When Ni3Pd [P-3m1] is calculated with EAM (force field), the volume is 12.2 Å3/atom.
We ran DFT-PBE on N2VZr [Pmmn] and found that its density is 6.836 g cm⁻³, its average nearest-neighbor distance ⟨d_NN⟩ is 2.147 angstrom, its lattice parameter along the a axis is 3.008 angstrom, its lattice parameter b is 5.342 angstrom, its c-axis length is 5.145 angstrom and its mean bond length between the V site and its 6 nearest neighbours is 2.120 angstrom.
When NbFeCoSi [F-43m] is calculated with DFT-PBE, the magnetic moment per atom is 0.49 μ_B/atom.
We ran DFT (LDA) on Cr4MgS8 [R3m] (uniaxial strain ∥ [11-20]: +4.5%) and found that its calculated band gap is 0.00 eV.
When F6LiNa5 [P-3m1] is calculated with SevenNet-0 (machine-learned potential), the K_0 is 50 GPa.
When CuAgCl2 [P-4m2] (at 1 GPa) is calculated with DFT-PBEsol, the volumetric strain is -2.257 %.
As measured, unstrained MgSiO3 (Pbca) has a volume of 10.40 Å³/atom (diffraction). We ran DFT-PBE on MgSiO3 [R32] (+2.4% uniaxial strain along [1-100]) and found that its volume is 9.0 Å3/atom.
We ran DFT-PBEsol on SiW3 [P4_2/nbc] and found that its N(E) within ~0.4 eV of E_F is 0.542 states/eV per atom.
We ran HSE06@PBE on CGe2O6 [C222] and found that its calculated direct gap E_g,dir is 5.168 eV.
When Cu3NiTi2W2 [I4mm] is calculated with vdW-DF, the volume is 14.5 Å3/atom.
In the lab, unstrained S3Zr (P21/m) shows a band gap of 1.91 eV. When S3Zr [P2_1/m] (biaxial ε_∥ = -1%, (001) plane) is calculated with DFT (LDA), the calculated band gap is 0.82 eV.
We ran rev-vdW-DF2 on MgGeO2 [P4mm] and found that its lattice parameter along the a axis is 3.840 angstrom, its c-axis length is 11.74 angstrom, its density is 3.712 g cm⁻³, its average nearest-neighbor distance ⟨d_NN⟩ is 2.031 angstrom, its d_min(O–first shell) is 1.937 angstrom and its longest O bond length in the first coordination shell is 2.161 angstrom.
As measured, Mn3O4 (I41/amd) has an ordered moment of 4.2 μB (give or take 0.1, for Mn²⁺ on the tetrahedral site, the largest, at 10 K, by neutron diffraction, on a powder of the natural mineral). We ran DFT-PBE on cubic Mn3O4 and found that its N(E) within ~0.4 eV of E_F is 0.643 states/eV per atom, its degree of spin polarisation around E_F is 69.87 % and its maximum site-projected spin moment is 3.567 μB.
When KLaO6Zr2 [Pmm2] (at 8 gigapascals) is calculated with DFT (r2SCAN), the calculated band gap is 3.77 eV.
We ran DFT-PBEsol on Al4HgMnSe8 [F-43m] (remark: not the ground state) and found that its density is 5.338 g cm⁻³, its average nearest-neighbor distance ⟨d_NN⟩ is 2.537 angstrom, its lattice parameter along the a axis is 10.74 angstrom and its mean bond length between the Mn site and its 4 nearest neighbours is 2.504 angstrom.
We ran PBE+D3(BJ) on GeN8Si2Sn3 [Pm] and found that its effective mass of electrons is 0.25 m_e.